With r²SCAN+D3(BJ), we obtain for Sn2ZrS4Se2 (P3m1) a D_calc of 4.754 g/cm^3, a ⟨dNN⟩ of 2.600 angstrom, a unit-cell parameter a of 3.710 angstrom, a lattice constant c of 18.02 angstrom and an average nearest-neighbor distance at the 6-coordinate Sn site of 2.608 angstrom.
In the lab, CrSBr (Pmmn) shows a density of 4.148 g/cm³ (single crystal, 100 K, single-crystal XRD) and a = 3.503, b = 4.763, c = 7.963 Å (single crystal, 294 K, single-crystal X-ray diffraction, on the paper's own axes). Calculations on CrSBr (Pmmn) with rVV10 yield a D_calc of 4.030 g/cm^3, a ⟨dNN⟩ of 2.452 angstrom, a unit-cell parameter a of 3.572 angstrom, a lattice parameter b of 4.772 angstrom, a lattice constant c of 7.927 angstrom and an average nearest-neighbor distance at the 6-coordinate Cr site of 2.457 angstrom.
Calculations on SnC2N2Te2 (P-1) with r²SCAN+rVV10 yield a D_calc of 4.195 g/cm^3, a ⟨dNN⟩ of 1.559 angstrom, a unit-cell parameter a of 5.176 angstrom, a lattice parameter b of 6.044 angstrom, a lattice constant c of 11.02 angstrom and an avg. 1NN shell distance (Te site) of 2.014 angstrom.
Calculations on Cs2Au2Te5Se (C2) with r²SCAN yield a D_calc of 5.877 g/cm^3, a ⟨dNN⟩ of 2.841 angstrom, a unit-cell parameter a of 7.132 angstrom, a lattice parameter b of 13.51 angstrom, a lattice constant c of 8.323 angstrom and a conventional-cell β of 104.0 deg.
Calculations on HfTa2O4 (I41/amd) with r²SCAN yield a D_calc of 12.99 g/cm^3, a ⟨dNN⟩ of 2.123 angstrom, a unit-cell parameter a of 6.721 angstrom, a lattice constant c of 6.844 angstrom and an average nearest-neighbor distance at the 6-coordinate Ta site of 2.222 angstrom.
Calculations on In2B5P3As4 (R3m) with r²SCAN yield a D_calc of 4.907 g/cm^3, a ⟨dNN⟩ of 2.119 angstrom, a unit-cell parameter a of 3.540 angstrom, a lattice constant c of 63.27 angstrom and an average nearest-neighbor distance at the 4-coordinate B site of 2.116 angstrom.
With r²SCAN, we obtain for Pd2PtAg (P4/mmm) a D_calc of 13.79 g/cm^3, a ⟨dNN⟩ of 2.764 angstrom, a unit-cell parameter a of 2.764 angstrom, a lattice constant c of 8.129 angstrom and an average nearest-neighbor distance at the 12-coordinate Ag site of 2.824 angstrom.
Calculations on Sr2SiN2F2 (P-3m1) with r²SCAN yield a D_calc of 3.489 g/cm^3, a ⟨dNN⟩ of 2.105 angstrom, a unit-cell parameter a of 4.020 angstrom, a lattice constant c of 9.158 angstrom and an average nearest-neighbor distance at the 2-coordinate Si site of 1.595 angstrom.
Calculations on NaLa2TaS4O2 (P1) with r²SCAN yield a D_calc of 4.959 g/cm^3, a ⟨dNN⟩ of 2.293 angstrom, a unit-cell parameter a of 5.984 angstrom, a lattice parameter b of 6.597 angstrom, a lattice constant c of 6.696 angstrom and an avg. NN distance (O) of 1.949 angstrom.
With r²SCAN, we obtain for MgCdF4 (I41md) a D_calc of 4.530 g/cm^3, a ⟨dNN⟩ of 2.019 angstrom, a unit-cell parameter a of 6.869 angstrom, a lattice constant c of 6.609 angstrom, an average distance between Mg and its 6 nearest neighbours of 2.023 angstrom and an average distance between Cd and its 6 nearest neighbours of 2.217 angstrom.
Calculations on Cd3Ga3Bi3SeS2 (Cm) with r²SCAN yield a D_calc of 6.237 g/cm^3, a ⟨dNN⟩ of 2.523 angstrom, a unit-cell parameter a of 7.563 angstrom, a lattice parameter b of 13.10 angstrom, a lattice constant c of 7.509 angstrom and a conventional-cell β of 109.6 deg.
Calculations on TiNi3Al2 (P4/mmm) with GGA-PBEsol yield a D_calc of 6.320 g/cm^3, a ⟨dNN⟩ of 2.488 angstrom, a unit-cell parameter a of 2.832 angstrom, a lattice constant c of 9.103 angstrom and an average nearest-neighbor distance at the 8-coordinate Ni site of 2.514 angstrom.
With HSE, we obtain for Ga2Sc3N5 (C2/m) a D_calc of 5.412 g/cm^3, a ⟨dNN⟩ of 2.146 angstrom, a unit-cell parameter a of 10.30 angstrom, a lattice parameter b of 3.113 angstrom, a lattice constant c of 7.558 angstrom and a conventional-cell β of 119.3 deg.
With r²SCAN, we obtain for HgPb3Se3Te (R3m) (external pressure of 2 GPa) a D_calc of 8.960 g/cm^3, a ⟨dNN⟩ of 2.822 angstrom, a min. Pb–1NN distance of 2.968 angstrom, a maximum distance from Pb to its first-shell neighbors of 3.515 angstrom and a volume change of -15.05 %.
With r²SCAN, we obtain for AlInP2 (Pmn21) a D_calc of 3.693 g/cm^3, a ⟨dNN⟩ of 2.406 angstrom, a unit-cell parameter a of 4.006 angstrom, a lattice parameter b of 6.961 angstrom, a lattice constant c of 6.571 angstrom and an average nearest-neighbor distance at the 4-coordinate In site of 2.534 angstrom.
Calculations on KTlPb2Br6 (R3) with HSE yield a D_calc of 4.815 g/cm^3, a ⟨dNN⟩ of 3.097 angstrom, a unit-cell parameter a of 8.102 angstrom, a lattice constant c of 20.70 angstrom and an average nearest-neighbor distance at the 6-coordinate Pb site of 3.038 angstrom.
Calculations on AgPtCu (P4/nmm) with r²SCAN yield a D_calc of 13.90 g/cm^3, a ⟨dNN⟩ of 2.633 angstrom, a unit-cell parameter a of 2.850 angstrom, a lattice constant c of 10.78 angstrom and an average nearest-neighbor distance at the 12-coordinate Ag site of 2.867 angstrom.
Calculations on Au2PdCuIn2 (C2) with GGA-PBEsol yield a D_calc of 12.61 g/cm^3, a ⟨dNN⟩ of 2.658 angstrom, a unit-cell parameter a of 8.487 angstrom, a lattice parameter b of 5.644 angstrom, a lattice constant c of 5.186 angstrom and a conventional-cell β of 122.7 deg.
Calculations on Ti2Ru (I4/mmm) with r²SCAN yield a D_calc of 7.180 g/cm^3, a ⟨dNN⟩ of 2.643 angstrom, a unit-cell parameter a of 3.076 angstrom, a lattice constant c of 9.621 angstrom and a closest interatomic contact involving ruthenium of 2.643 angstrom.
Calculations on Al4N2PAs (I-4) with r²SCAN yield a D_calc of 3.338 g/cm^3, a ⟨dNN⟩ of 2.051 angstrom, a unit-cell parameter a of 4.993 angstrom, a lattice constant c of 9.652 angstrom and an average nearest-neighbor distance at the 2-coordinate Al site of 1.944 angstrom.
With r²SCAN, we obtain for Sr3CaTa2O9 (P-3m1) a D_calc of 6.379 g/cm^3, a ⟨dNN⟩ of 2.145 angstrom, a unit-cell parameter a of 5.792 angstrom, a lattice constant c of 7.247 angstrom and an average distance between Sr and its 12 nearest neighbours of 2.919 angstrom.
Calculations on ScPdGa (Cmcm) with r²SCAN yield a D_calc of 7.100 g/cm^3, a ⟨dNN⟩ of 2.679 angstrom, a unit-cell parameter a of 4.310 angstrom, a lattice parameter b of 9.105 angstrom, a lattice constant c of 5.272 angstrom and an average nearest-neighbor distance at the 12-coordinate Ga site of 2.875 angstrom.
Calculations on Ag2CdGeSe2S2 (C2) with r²SCAN yield a D_calc of 5.257 g/cm^3, a ⟨dNN⟩ of 2.386 angstrom, a unit-cell parameter a of 13.20 angstrom, a lattice parameter b of 5.727 angstrom, a lattice constant c of 5.750 angstrom and a conventional-cell β of 115.1 deg.
Calculations on In2BAs2Sb (Imm2) with r²SCAN yield a D_calc of 5.761 g/cm^3, a ⟨dNN⟩ of 2.316 angstrom, a unit-cell parameter a of 4.070 angstrom, a lattice parameter b of 12.15 angstrom, a lattice constant c of 5.967 angstrom and an average nearest-neighbor distance at the 4-coordinate In site of 2.680 angstrom.
Experiment gives unstrained BeS (ZnS type, F-43m) a density of 2.36 g/cm³. Calculations on B3 BeS ((001)-plane biaxial strain: -3%) with r²SCAN yield a D_calc of 2.450 g/cm^3, a ⟨dNN⟩ of 2.085 angstrom, a min. Be–1NN distance of 2.085 angstrom, a maximum distance from Be to its first-shell neighbors of 2.085 angstrom and an εzz (z normal to the (001) plane) of 2.284 %.
With r²SCAN, we obtain for Ta3MoZn2C2 (P3m1) a D_calc of 11.77 g/cm^3, a ⟨dNN⟩ of 2.310 angstrom, a unit-cell parameter a of 3.100 angstrom, a lattice constant c of 13.46 angstrom and an average nearest-neighbor distance at the 12-coordinate Zn site of 2.959 angstrom.
Calculations on LuO2 (Immm) with r²SCAN yield a D_calc of 9.007 g/cm^3, a ⟨dNN⟩ of 1.952 angstrom, a unit-cell parameter a of 3.358 angstrom, a lattice parameter b of 4.206 angstrom, a lattice constant c of 10.81 angstrom and an average nearest-neighbor distance at the 8-coordinate Lu site of 2.334 angstrom.
With r²SCAN, we obtain for Hg5SSe4 (I-4m2) a D_calc of 7.779 g/cm^3, a ⟨dNN⟩ of 2.647 angstrom, a unit-cell parameter a of 4.349 angstrom and an average nearest-neighbor distance at the 4-coordinate Hg site of 2.656 angstrom.
With GGA-PBEsol, we obtain for Mn5Pt (Cmmm) (remark: doubtful) a D_calc of 11.05 g/cm^3, a ⟨dNN⟩ of 2.520 angstrom, a unit-cell parameter a of 3.622 angstrom, a lattice parameter b of 10.90 angstrom, a lattice constant c of 3.574 angstrom and an avg. 1NN shell distance (Mn site) of 2.654 angstrom.
With GGA-PBEsol, we obtain for Ra2YAsO6 (Fm-3m) a D_calc of 8.396 g/cm^3, a ⟨dNN⟩ of 2.127 angstrom, a unit-cell parameter a of 8.258 angstrom and an average nearest-neighbor distance at the 6-coordinate As site of 1.882 angstrom.
Calculations on Ta2NbWO6 (R3) with r²SCAN yield a D_calc of 10.83 g/cm^3, a ⟨dNN⟩ of 2.101 angstrom, a unit-cell parameter a of 4.828 angstrom, a lattice constant c of 16.73 angstrom, an average distance between Nb and its 6 nearest neighbours of 2.143 angstrom and an average distance between Ta and its 6 nearest neighbours of 2.123 angstrom.
With r²SCAN, we obtain for ZrIn2Si (I4/mmm) a D_calc of 7.181 g/cm^3, a ⟨dNN⟩ of 2.864 angstrom, a unit-cell parameter a of 4.050 angstrom, a lattice constant c of 9.837 angstrom and an average nearest-neighbor distance at the 12-coordinate Si site of 3.079 angstrom.